Computed values

Sn2InAu4 (010) (No. 55), 15.6 Å thick layer / HSE06 / computed band gap E_g 0.00 eV
In4AlAs4Sb (Cm) / r²SCAN / computed band gap E_g 0.19 eV
RhRu3 (100) (No. 44), 5.4 Å thick layer / PBEsol / computed band gap E_g 0.00 eV
EuFCl (100) (No. 129), 6.0 Å thick layer / HSE06 / computed band gap E_g 2.58 eV
Sn2Pb8Se6TeS3 (No. 6) / HSE06 / computed band gap E_g 0.34 eV
In2SbTe (110) (No. 123), 6.1 Å thick layer / r²SCAN / computed band gap E_g 0.00 eV
BaAl2S4 (P4/nbm) / HSE06 / computed band gap E_g 4.92 eV; vs measured: BaAl2S4 (cubic, Pa-3): band gap 4.1 eV
NbCo4Al5 (P4/mmm), (110) surface, 8.0 Å film / HSE06 / computed band gap E_g 0.00 eV
InPtF6 (No. 12), two-dimensional crystal, 1L / r²SCAN+rVV10 / computed band gap E_g 0.00 eV
U2SiGeO8 (No. 82) / HISS (remark: doubtful) / computed band gap E_g 0.00 eV
AlRu4TiHf2 (No. 47) / HSE06 / computed band gap E_g 0.00 eV
AuWTa (100) (No. 129), 6.6 Å thick layer / SCAN+rVV10 / computed band gap E_g 0.00 eV
Sr4TeS3 (Pm-3m) / HSE06@PBE / computed band gap E_g 3.05 eV
MnKCl3 (No. 127) / DD-r²SCANH (remark: not the ground state) / computed band gap E_g 5.55 eV
CoTi3Si2 (100) (No. 58), 12.6 Å thick layer / r²SCAN / computed band gap E_g 0.00 eV
4H-GaSe / rev-vdW-DF2 / computed band gap E_g 0.68 eV; vs measured: GaSe (P63mc): band gap 2.3 eV (film, 3 layers, 77 K, scanning tunnelling spectroscopy)
AlZn4Pd5 (110) (No. 123), 4.4 Å thick layer / PBEsol / computed band gap E_g 0.00 eV
B19 PtMo / LDA / computed band gap E_g 0.00 eV
Cs2Po5 (001) (No. 12), 10.6 Å thick layer / r²SCAN / computed band gap E_g 0.42 eV
Si6CSn2Ge3 (No. 5) / r²SCAN (remark: doubtful: the gap is so narrow that the bands may be crossed or inverted) / computed band gap E_g 0.08 eV
MoW2TaP4 (11-20) (No. 187), 4.8 Å thick layer / HISS / computed band gap E_g 0.00 eV
RhNi5Pt4Co4 (No. 6) / BEEF-vdW / computed band gap E_g 0.00 eV
Ti4SiC2Sb (11-20) (No. 187), 4.7 Å thick layer / r²SCAN / computed band gap E_g 0.00 eV
ScLa4Mg3 (110) (No. 123), 13.7 Å thick layer / HSE12s / computed band gap E_g 0.00 eV
Cd2ZnBeSeTe3 (No. 8) / HISS / computed band gap E_g 2.07 eV
TiLi2N2 (11-20) (No. 164), 4.6 Å thick layer / LDA / computed band gap E_g 0.75 eV
Rh2MgSi (001) (No. 63), 7.0 Å thick layer / r²SCAN / computed band gap E_g 0.00 eV
Cd2OTe (110) (No. 122), 6.1 Å thick layer / PBEsol / computed band gap E_g 0.90 eV
K6AsBi (11-20) (No. 187), 5.9 Å thick layer / HISS / computed band gap E_g 0.44 eV
InGa4P4As (Cm) / HSE06 / computed band gap E_g 2.03 eV
VYO3 (001) (No. 62), 7.8 Å thick layer / r²SCAN / computed band gap E_g 0.00 eV; vs measured: bulk VYO3 (perovskite, Pnma): band gap 1.7 eV (single crystal, RIXS at O K edge)
NaSe (11-20) (No. 194), 7.0 Å thick layer / GW (G0W0 from r²SCAN) / computed band gap E_g 3.01 eV